Simulation summary

Q: What does PBE+D3(BJ) give for hexagonal YNbSe4 (P-6m2, #187)?
A: The cell parameter a is 3.563 Å and the lattice constant c is 13.01 Å.

Task: estimate the DFT-PBE result for a zirconium atom occupying a titanium lattice site (Zr_Ti) in orthorhombic TiTaSi4 (F222, #22) (1 in 6).
Answer: cell parameter a 4.844 Å, b 8.372 Å, lattice constant c 8.651 Å, ⟨d⟩ from the doped site to its 14 NNs 2.898 Å and volumetric strain based on volume per atom 1.310 %

Q: What does DFT-PBEsol give for HfNb2 (P-3m1)?
A: The cell parameter a is 4.702 Å and the lattice constant c is 5.844 Å.

Measurements on AgBr (face centered cubic, Fm-3m) find a density of 6.47 g/cm³.
Task: estimate the DFT-PBEsol result for wurtzite AgBr.
Answer: cell parameter a 4.357 Å, lattice constant c 7.031 Å, density 5.394 g/cm^3, avg. NN distance rNN 2.655 Å and minimum nearest-neighbour distance 2.655 Å

Q: What does DFT-PBE give for rhombohedral Ga3BiO7 (R3m, #160)?
A: The cell parameter a is 8.541 Å, the lattice constant c is 6.709 Å, the density is 6.230 g/cm^3, the avg. NN distance rNN is 1.927 Å and the average distance between Bi and its 4 nearest neighbours is 2.019 Å.

Task: estimate the DFT-r2SCAN result for a bismuth atom occupying a tellurium lattice site (Bi_Te) (site 3 of 6) in triclinic Hg2ZnTe3 (P1, #1) (1 in 12).
Answer: cell parameter a 4.470 Å, b 7.928 Å, lattice constant c 12.04 Å, ⟨d⟩ from the doped site to its 4 NNs 2.753 Å and volumetric strain based on volume per atom 0.388 %

In experiments on ZnSe2 (Pa-3), a = 6.29 Å (pyrite, synthesized under high pressure).
Task: estimate the DFT-PBEsol result for pyrite-type ZnSe2.
Answer: cell parameter a 6.234 Å

In experiments on HfRu (Pm-3m), a = 3.233 Å (diffraction).
Q: What does DFT-PBEsol give for B2 HfRu (Pm-3m, #221)?
A: The cell parameter a is 3.203 Å, the density is 14.13 g/cm^3, the avg. NN distance rNN is 2.774 Å and the minimum nearest-neighbour distance is 2.774 Å.

Task: estimate the DFT-PBEsol result for a molybdenum atom occupying a niobium lattice site (Mo_Nb) (site 1 of 3) in monoclinic TaNb3P4 (Cm, #8) (11.1% Mo).
Answer: cell parameter a 11.72 Å, b 3.315 Å, lattice constant c 6.609 Å, ⟨d⟩ from the doped site to its 6 NNs 2.490 Å and volumetric strain based on volume per atom -0.905 %

Q: What does DFT-PBEsol give for a thin film exposing the (001) face of Cu (about 14 Å thick)?
A: The cell parameter a is 2.516 Å, the avg. NN distance rNN is 2.502 Å and the thickness t measured between outermost atomic centres is 12.46 Å.

Q: What does DFT-PBE give for trigonal Zn2SeTe (P3m1, #156)?
A: The cell parameter a is 4.210 Å and the lattice constant c is 6.913 Å.

Experiment gives Cs2AgInCl6 (Fm-3m) a = 10.481 Å (cubic double perovskite (elpasolite), powder XRD).
Q: What does DFT-PBEsol give for Cs2AgInCl6 double perovskite (Fm-3m, #225)?
A: The cell parameter a is 10.38 Å, the density is 4.160 g/cm^3, the avg. NN distance rNN is 2.773 Å and the average distance between Cl and its 2 nearest neighbours is 2.596 Å.

Task: estimate the DFT-r2SCAN result for Cu substituting for Zn (site 8 of 8) in Zn8S5Se3 (P3m1) (12.5% Cu).
Answer: cell parameter a 3.854 Å, ⟨d⟩ from the doped site to its 4 NNs 2.353 Å and volumetric strain based on volume per atom -1.503 %

Q: What does DFT-PBE give for a tin atom occupying a gallium lattice site (Sn_Ga) in hexagonal YGa2 (P6/mmm, #191) (12.5% Sn)?
A: The cell parameter a is 4.293 Å, the lattice constant c is 4.114 Å, the ⟨d⟩ from the doped site to its 3 NNs is 2.604 Å and the volumetric strain based on volume per atom is 2.953 %.

Q: What does DFT-r2SCAN give for monoclinic GeS2O6 (P2_1/c, #14)?
A: The cell parameter a is 4.907 Å, the b is 6.642 Å, the lattice constant c is 8.663 Å, the density is 3.298 g/cm^3, the avg. NN distance rNN is 1.586 Å and the lattice angle β of the conventional cell is 123.9 degrees.

Q: What does DFT-r2SCAN give for an antimony atom occupying a tellurium lattice site (Sb_Te) (site 4 of 5) in trigonal Cd5ZnSeTe5 (P3m1, #156) (1 in 15)?
A: The cell parameter a is 4.509 Å, the lattice constant c is 22.46 Å, the ⟨d⟩ from the doped site to its 4 NNs is 2.764 Å and the volumetric strain based on volume per atom is -0.263 %.

Task: estimate the DFT-PBEsol result for a phosphorus atom occupying a tellurium lattice site (P_Te) (site 4 of 5) in monoclinic Ge2BiSbTe5 (Cm, #8) (1 in 20).
Answer: cell parameter a 13.44 Å, b 6.011 Å, lattice constant c 9.448 Å, ⟨d⟩ from the doped site to its 5 NNs 2.745 Å and volumetric strain based on volume per atom -1.663 %

Q: What does r2SCAN+D3(BJ) give for Ga4Se3S (P3m1)?
A: The cell parameter a is 3.710 Å and the lattice constant c is 15.93 Å.

As measured, PtSi (Pnma) has a = 5.61, b = 3.6, c = 5.95 Å (powder, X-ray diffraction, on the paper's own axes) and a density of 12.4 g/cm³ (MnP type).
Q: What does DFT-PBE give for orthorhombic PtSi (Pnma)?
A: The cell parameter a is 5.652 Å, the b is 3.630 Å, the lattice constant c is 5.992 Å, the density is 12.06 g/cm^3, the avg. NN distance rNN is 2.439 Å and the minimum nearest-neighbour distance is 2.439 Å.

Task: estimate the DFT (LDA) result for an iron atom occupying a nickel lattice site (Fe_Ni) in NiAs-type NiSe (1 in 16) (remark: doubtful).
Answer: cell parameter a 3.615 Å, lattice constant c 5.043 Å, ⟨d⟩ from the doped site to its 8 NNs 2.435 Å and volumetric strain based on volume per atom -0.322 %

Q: What does DFT-PBE give for a nickel atom occupying a zinc lattice site (Ni_Zn) in tetragonal BaCuZnAs2 (I-4m2, #119) (11.1% Ni)?
A: The cell parameter a is 4.167 Å, the lattice constant c is 12.68 Å, the ⟨d⟩ from the doped site to its 4 NNs is 2.359 Å and the volumetric strain based on volume per atom is -0.638 %.

Experimentally, EuO (Fm-3m) has a = 5.144 Å (298.15 K) and a density of 8122 kg/m³ (B1 (NaCl)).
Q: What does DFT-PBEsol give for rocksalt EuO?
A: The cell parameter a is 4.967 Å, the density is 9.102 g/cm^3, the avg. NN distance rNN is 2.484 Å and the minimum nearest-neighbour distance is 2.484 Å.

Task: estimate the DFT-r2SCAN result for a cobalt atom occupying a nickel lattice site (Co_Ni) in tetragonal TiNiSi4 (P4/mmm, #123) (1 in 4).
Answer: cell parameter a 3.561 Å, lattice constant c 6.888 Å, ⟨d⟩ from the doped site to its 8 NNs 2.313 Å and volumetric strain based on volume per atom -0.041 %

Task: estimate the DFT-PBEsol result for MoAg (P21/m).
Answer: cell parameter a 2.692 Å, b 4.101 Å, lattice constant c 5.812 Å, density 10.58 g/cm^3, avg. NN distance rNN 2.629 Å and lattice angle β of the conventional cell 94.54 degrees